Calculated properties

crystal	space group	system	theory	remark	valence band maximum below the vacuum level [eV]	experiment
ordered AlP0.2As0.8	R3m, rhombohedral	(11-20)-oriented surface, t_film = 8.0 Å	PBE	-	5.43	-
BP	-	nanosheet	LDA	-	5.44	-
Li2Bi2Se3S	Imm2	(100) surface, 8.4 Å film	PBE0@PBE	-	5.49	-
2H-SnS2	P-3m1	sheet, 2 layers	rev-vdW-DF2	-	6.90	SnS2 (P-3m1): ionisation energy = 6.44 eV (single crystal, 300 K, slight surface contamination, possible band bending, XPS)
alpha-quartz SiO2	-	(0001)-oriented surface, t_film = 9.2 Å	HSE06@PBE	-	9.77	SiO2 (amorphous): ionisation energy = 9.4 eV
Al2GaAs3	Imm2, orthorhombic	(010)-oriented surface, t_film = 18.3 Å	PBE	-	5.15	-
CaH2O2	P-3m1	sheet, 1 layer	PBE+D3(BJ)	-	4.89	-
In2GaSb3Te9	-	nanosheet	PBE0@PBE	doubtful	5.51	-
ordered KCl0.5Br0.5	P4/mmm, tetragonal	(110)-oriented surface, t_film = 9.8 Å	PBE	-	6.08	-
ordered Hg0.5Mg0.5Se0.5Te0.5	R3m, rhombohedral	(11-20)-oriented surface, t_film = 9.0 Å	PBE+D3(BJ)	-	5.41	-
wurtzite ZnO	-	(10-10)-oriented surface, t_film = 8.4 Å	PBE+D3(BJ)+U	-	6.19	ionisation energy = 7.82 eV ((10-10) face)
FeAlF5	Immm, orthorhombic	(100)-oriented surface, t_film = 7.2 Å	PBE	-	4.70	-